First-principles data

[HSE06] CdLiRbS₂ in P3m1: calculated band gap = 2.46 eV
[SCAN] Au₂Pd₃La in P6/mmm, same cell size and shape as SrPd₃Au₂: calculated band gap = 0.00 eV
[LDA (VWN)] SrCaPt3Zn in R3m: calculated band gap = 0.00 eV
[HSE06] Zn₂HgCdMg₂Te₆ in P2, -2.4% (001) biaxial strain: calculated band gap = 1.14 eV
[HLE16] Pb2F2ClBr in P4mm: calculated band gap = 4.42 eV
[LDA] Sn₂Si₂CGe₃ in Amm2, under 4 GPa pressure: calculated band gap = 0.00 eV
[PBEsol] Ru₂SrO₆ in P3̄1m, +1.6% (101̄0) biaxial strain: calculated band gap = 0.00 eV; vs experimental value: unstrained Ru2SrO6 (P-31m): band gap = 0.4 eV (single crystal, 10 K, Ru L3 RIXS)
[PBEsol] PtCu₄ in C2/m (remark: doubtful: it relaxed to a cell whose proportions differ from the given one's by over 8%): calculated band gap = 0.00 eV